DFT results

At the PET-OMAD-S (machine-learned potential) level, Zn$_4$C$_3$ in R$\bar{3}$m, #166 shows a volume per atom of 12.0 A^3/atom.
At the PET-MAD-S 1.6 (machine-learned potential) level, MgGa2GeN4 in Pmm2 (+1% biaxial strain in the (001) plane) (remark: without LO-TO splitting) shows a highest Γ-point phonon frequency of 767 cm-1.
At the PET-MAD-S 1.6 (machine-learned potential) level, Ti₂MoCN₂ in Imm2 shows a lowest optical phonon frequency at Γ (imaginary shown as negative) of 107.4 cm-1.
As measured, unstrained Ag2O (Pn-3m) has a volume of 17.98 Å³/atom (diffraction). According to GGA-PBE, cubic silver oxide in Pn$\bar{3}$m, #224 (uniaxial [110] strain of +1.5%) has a volume per atom of 18.8 A^3/atom.
According to GGA-PBE, YVN2Br2 in R3m has an average electron effective mass of 5.55 m_e.
According to HSE06@PBE, thallium fluoride (TlF) in Pm$\bar{3}$m, #221 has a calculated smallest valence-to-conduction band gap at the same k-point of 2.767 eV.
According to WC, InGaPSb in Pmm2, #25 (-2.4% isotropic strain within the (100) plane) has a calculated electronic band gap of 0.00 eV.
According to MACE-MPA-0 (machine-learned potential), RuPdSi$_2$ in Pmn2$_1$, #31 has a lowest optical phonon frequency at Γ (imaginary shown as negative) of 98.68 cm-1.
At the GGA-PBEsol level, VMo$_3$ in Cmmm, #65 shows a lattice parameter a of 3.095 angstrom, a lattice constant b of 4.415 angstrom, a c lattice constant of 8.637 angstrom, a crystal density of 9.531 g/cm³ and a mean nearest-neighbour (NN) spacing of 2.629 angstrom.
According to GGA-PBEsol, Mg$_2$CdCaSe$_4$ in Cm, #8 (+2% isotropic strain within the (001) plane) has a hole conductivity effective mass (directional harmonic mean) of 0.708 m_e, an energy difference ΔE with respect to the unstrained lattice of 3.177 meV/atom and a ⟨σ$_∥$⟩ (tension positive) of 0.911 GPa.
At the GGA-PBE level, GaAlBi2 in P-4m2 shows a bulk modulus of 37 GPa.
Experiment gives unstrained C (P63/mmc) a volume of 8.82 Å³/atom (diffraction). According to optB88-vdW, graphite (carbon) in P6$_3$/mmc, #194 (+1% isotropic strain within the (0001) plane) has a volume per atom of 8.9 A^3/atom.
At the MACE-MPA-0+D3(BJ) (machine-learned potential) level, lithium tellurite (Li$_2$TeO$_3$) in Cmm2, #35 shows a ΔH$_f$ of -1.75 eV atom⁻¹.
At the GGA-PBE level, AlIn5PAs5 in Pm (remark: doubtful: the gap is so narrow that the bands may be crossed or inverted) shows a calculated electronic band gap of 0.04 eV.
According to GGA-PBEsol, WAs in P63mc (remark: doubtful) has an average Fermi velocity of 3.469 10⁵ m/s.
At the LDA level, AgSnF$_6$ in P$\bar{1}$, #2 (+1.5% isotropic strain within the (001) plane) shows a near-Fermi-level density of states (DOS, window half-width ≈ 0.2 eV) of 0.644 states/eV per atom, an energy difference ΔE with respect to the unstrained lattice of 0.004 meV/atom and a ⟨σ$_∥$⟩ (tension positive) of 0.477 GPa.
At the r²SCAN level, PbSc$_2$ZrO$_6$ in R32, #155 shows a ΔH$_f$ of -3.10 eV atom⁻¹.
At the MACE-MPA-0+D3(BJ) (machine-learned potential) level, MgCdZnO3 in P21 shows a volume per atom of 13.3 A^3/atom.
At the GGA-PBE level, GeSi3O8 in C2/m shows a ΔH$_f$ of -2.33 eV atom⁻¹.
At the SevenNet-0 (machine-learned potential) level, Ti2GeSi3 in C2 (+0.75% shear strain between [100] and [010]) shows an energy difference ΔE with respect to the unstrained lattice of 0.134 meV/atom and a τ of 0.388 GPa.
At the SCAN level, BaPbCl$_6$ in R$\bar{3}$m, #166 shows a hole conductivity effective mass (directional harmonic mean) of 1.587 m_e.
At the rVV10 level, ordered HfS$_{1.5}$Se$_{0.5}$ in P3m1, #156 shows a volume per atom of 23.5 A^3/atom.
At the PBE+SOC level, TaW in Cmmm shows a density of states at the Fermi energy of 0.770 states/eV per atom and an average Fermi velocity of 6.069 10⁵ m/s.
According to WC, a sheet of ordered GeS$_{0.5}$Se$_{0.5}$ (strained +4.8% along both in-plane axes) has a lowest optical phonon frequency at Γ (imaginary shown as negative) of 70.25 cm-1.
At the SevenNet-0 (machine-learned potential) level, MgLaTiO$_4$ in I4mm, #107 (remark: without LO-TO splitting) shows a highest Γ-point phonon frequency of 748 cm-1.
In experiments on Ag (Fm-3m), the volume is 17.05 Å³/atom (293 K, diffraction). At the rSCAN level, silver (Ag) shows a volume per atom of 17.3 A^3/atom.
According to GGA-PBE, SmTiO$_2$S in P4/mmm, #123 has a crystal density of 5.724 g/cm³, a mean nearest-neighbour (NN) spacing of 2.234 angstrom, a lattice parameter a of 3.962 angstrom, a c lattice constant of 4.849 angstrom and an avg. NN distance at the Sm site (12 neighbors) of 3.021 angstrom.
According to vdW-DF-cx, Ag$_5$CdSn$_2$ in Pmm2, #25 (uniaxial [100] strain of +2%) has a volume per atom of 19.0 A^3/atom.
According to GGA-PBEsol, SrPbZrTiO$_6$ in Pmm2, #25 has a ΔH$_f$ of -2.87 eV atom⁻¹.
At the GGA-PBE level, Pt$_3$Pd$_5$Si$_8$ in Cm, #8 shows a crystal density of 9.176 g/cm³, a mean nearest-neighbour (NN) spacing of 2.449 angstrom, a lattice parameter a of 12.16 angstrom, a lattice constant b of 7.092 angstrom, a c lattice constant of 5.632 angstrom and an angle between the a and c axes of the conventional cell of 90.05 degrees.
At the GGA-PBEsol level, GaSc$_2$BN$_4$ in Pm, #6 shows an avg. NN distance at the Sc site (4 neighbors) of 2.170 angstrom.
According to HSEsol, TiMn$_3$O$_6$ in R3, #146 has a net magnetic moment μ of 0.30 μ_B/atom.